Simulation summary

| Formula | Space group | System | measured | Functional | Remark | Result |
|---|---|---|---|---|---|---|
| AlTa3 | - | (010) slab, about 10 Å thick, orientation given in the ordered crystal's axes, with silicon in place of the outermost aluminum | - | PBEsol | - | average nearest-neighbor distance 2.738 Å; vertical height h between the lowest and highest atoms 7.046 Å; distance from a substituent to the closest unsubstituted atom of the slab 2.761 Å |
| Cr3Ga4 | C2/m | Sb substituting for Cr (Sb_{Cr}) (next to 5 Cr and 7 Ga), 1-in-18 replacement | - | r2SCAN+rVV10 | doubtful: it includes the strain energy of another functional's geometry | substitution energy 1.10 eV |
| Ti2W10Al3Cu | Fmm2 | - | - | SevenNet-0 (machine-learned potential) | - | formation energy from the elements -0.21 eV/atom |
| HfPt2S2Se4 | P3m1 | Cl substituting for S (Cl_{S}) (next to 3 Hf), 1-in-8 replacement | - | r2SCAN+D3(BJ) | - | substitution energy 0.19 eV |
| CdS3Zn2(11-20) surface | R3m | d_slab = 5.8 Å | - | BLYP | - | computed minimum direct band gap 2.506 eV |
| Sr2Ag4ZnAl3 | P-4m2 | Tl substituting for Al (4-fold site), 1 in 12 | - | PET-OMat-S (machine-learned potential) | - | substitution energy 0.20 eV |
| U2S3OCl4 | R3m | - | - | r2SCAN+D3(BJ) | doubtful: the cell and its end members may not have kept one structure | mixing enthalpy with respect to R-3m UO2Cl2 and R-3m US2Cl2 9.346 meV atom⁻¹ |
| AgAl2Co | P-3m1 | - | - | GAM | - | N(E) within ~0.2 eV of E_F 0.435 states/eV per atom; spin polarization ratio near the Fermi energy -21.84 %; largest atomic spin magnetic moment 1.079 μB |
| Cu2PdSe4 | Imma | neutral vacant Se site (Va_{Se}) (next to 2 Cu and 2 Pd), cell size N_atoms = 28 | - | HLE17 | - | N(E) within ~0.4 eV of E_F 0.652 states/eV per atom |
| ordered In0.2Al0.8Sb | Imm2 | - | - | HSE06 | - | reciprocal of the direction-averaged inverse hole effective mass 0.209 m0; median optical excitation energy 4.134 eV |
| Cu2FeSc8(110) surface | C2/m | d_slab = 4.5 Å | - | HSE06 | - | workfunction 2.96 eV |
| MgHfZrAg | - | (110) film, about 9 Å thick, with Li for the outermost Ag | - | PBEsol | - | average nearest-neighbor distance 2.866 Å; vertical height h between the lowest and highest atoms 7.216 Å; distance from a substituent to the closest unsubstituted atom of the slab 2.939 Å |
| Sr2Pd5P2 | P4/mmm | neutral Sr vacancy (12-fold site), 36-atom cell, from the pure elements | - | PET-OMat-S (machine-learned potential) | - | defect formation energy 2.23 eV |
| AgAsCaO4(100) surface | I-4 | d_slab = 13.9 Å | - | r2SCAN | doubtful: it includes the strain energy of another functional's geometry | surface energy γ 0.55 J/m2 |
| IrIn | C2/m | (100) surface, 6.5 Å film | - | LDA | doubtful: the cells may differ in a second way, such as a distortion that only some of them made, so their differences needn't come from the stated change | N(E) within ~0.2 eV of E_F 0.651 states/eV per atom |
| A15 Cr3Si | - | Ge substituting for Cr (Ge_{Cr}), 1-in-24 replacement | - | HSE06 | - | substitution energy 1.15 eV |
| Mg4Bi3 | I-43d | neutral Mg-on-Bi antisite, 28-atom cell, Bi-rich | - | optB86b-vdW | doubtful: it includes the strain energy of another functional's geometry | defect formation energy 0.89 eV |
| Mn2NbZr(110) surface | Fm-3m | d_slab = 8.7 Å | - | r2SCAN | - | workfunction 4.01 eV |
| La6NO5(010) surface | C2/m | d_slab = 10.9 Å | - | HSE06 | doubtful: it includes the strain energy of another functional's geometry | surface energy γ 1.20 J/m2 |
| Co4Ir2TaTi | Pmm2 | neutral vacant Co site (Va_{Co}) (site 2 of 4), 32-atom cell, μ_i = μ_i(pure element) | - | mBEEF | doubtful: it includes the strain energy of another functional's geometry | defect formation energy 1.06 eV |
| LaY2In3 | P4/mmm | Hg substituting for In (14-fold site), 1 in 12 | - | vdW-DF-C09 | - | N(E) within ~0.4 eV of E_F 0.666 states/eV per atom |
| HfSe3 | P21/m | Mg substituting for Hf (Mg_{Hf}), with 6.25% magnesium | - | r2SCAN+rVV10 | doubtful: the cells may differ in a second way, such as a distortion that only some of them made, so their differences needn't come from the stated change | average of the 8 shortest interatomic distances from the doping site 2.884 Å |
| Co4Ga3Sn | R-3m | neutral Co antisite on the Ga site (Co_{Ga}) (8-fold site), 32-atom cell, μ_i = μ_i(pure element) | - | r2SCAN+rVV10 | doubtful: it includes the strain energy of another functional's geometry | defect formation energy 0.43 eV |
| InLaO3 | Imma | - | InLaO3 (Pnma): volume 13.97 Å³/atom (295 K, diffraction) | PBEsol | - | cell volume per atom 13.9 A^3/atom |